PET-MAD-S 1.6 (machine-learned potential) run on In₆NP₅ (P3m1) finished: volume = 23.9 Å³ per atom
HSE06 run on Li2RhO2F (P-3m1) finished: volume = 9.1 Å³ per atom
LDA run on PdGe (P2₁3) finished: volume = 15.0 Å³ per atom; vs experiment: PdGe (Pnma): volume = 15.75 Å³/atom (diffraction)
PBEsol run on ordered Sn₀.₅Ge₂.₅N₄ (F4̄3m), (001) biaxial strain, ε = -0.8% finished: volume = 10.4 Å³ per atom
SCAN+rVV10 run on KNaCdSnS₄ (I4̄) finished: volume = 25.9 Å³ per atom
PBEsol run on GeSi₂ (P3̄m1) finished: volume = 20.8 Å³ per atom
LDA run on CaZn₄Te₅ (I4̄m2) finished: volume = 29.5 Å³ per atom
optB88-vdW run on Ba4SeS2Te (Pmmm) finished: volume = 37.2 Å³ per atom
r²SCAN+SOC run on NbPtCu4 (F-43m), +1.6% biaxial strain in the (110) plane finished: volume = 13.1 Å³ per atom
HSE06 run on Sr2PdPtGe6 (Amm2) finished: volume = 20.6 Å³ per atom
HSE06 run on W₂VMo (Fm3̄m) finished: volume = 15.0 Å³ per atom
GFN1-xTB (tight binding) run on ordered In₀.₇₅Ga₀.₂₅N (P4̄3m) finished: volume = 16.0 Å³ per atom
r²SCAN+rVV10 run on CuZn₂Al (Pmmn) finished: volume = 13.4 Å³ per atom
r²SCAN+SOC run on Si₄C₃Ge (Pmm2), (001) biaxial strain, ε = +1% finished: volume = 12.5 Å³ per atom
PET-MAD-S 1.6 (machine-learned potential) run on Sc4InN2S (P-6m2) finished: volume = 15.7 Å³ per atom
GFN1-xTB (tight binding) run on In₄Al₄NAs₇ (R3m) finished: volume = 22.5 Å³ per atom
mBEEF run on TaV₂SiC₄ (P3m1) finished: volume = 11.7 Å³ per atom
r²SCAN run on Cd₂Mg₃ZnTe₆ (P1) finished: volume = 33.3 Å³ per atom
r²SCAN run on Mg₆Ir₂Cu (P3̄m1) finished: volume = 16.4 Å³ per atom
r²SCAN run on Li₂AgAl (F4̄3m) finished: volume = 15.4 Å³ per atom; vs experiment: volume = 16.00 Å³/atom (diffraction)
optB88-vdW run on ordered ZnS₀.₅Se₀.₅ (R3m), (0001) biaxial strain, ε = +2% finished: volume = 22.7 Å³ per atom
HSE06 run on ordered Ba₁.₅Sr₀.₅Ag₂Se₃ (Cm), (100) biaxial strain, ε = -0.5% finished: volume = 27.9 Å³ per atom
HSE06+D3(BJ) run on ZrSn₂S₄Se₂ (P3m1), ε_[112̄0] = +1.5%, uniaxial finished: volume = 22.6 Å³ per atom
r²SCAN+SOC run on Zr₂RuSi₂ (Immm), ε_[001] = +0.5%, uniaxial finished: volume = 16.8 Å³ per atom
GFN1-xTB (tight binding) run on ordered GaP₀.₈Sb₀.₂ (R3m) finished: volume = 23.7 Å³ per atom
PBEsol run on KCaYF₆ (P6̄) finished: volume = 13.0 Å³ per atom
PBEsol run on CuPt-ordered GaAs₀.₅Sb₀.₅ (R3m) finished: volume = 25.6 Å³ per atom
PET-OMAD-S (machine-learned potential) run on In2GaBP4 (Pmm2) finished: volume = 20.0 Å³ per atom
GAM run on Al₆P₃AsSb₂ (P3m1) finished: volume = 24.2 Å³ per atom
PBEsol run on Y₂ZrScP₂ (Immm), (001) biaxial strain, ε = +1.6% finished: volume = 20.5 Å³ per atom
r²SCAN run on Li₃BrICl (Cc) finished: volume = 25.8 Å³ per atom
OFR2 run on Y₃SiC (Pm3̄m) finished: volume = 21.7 Å³ per atom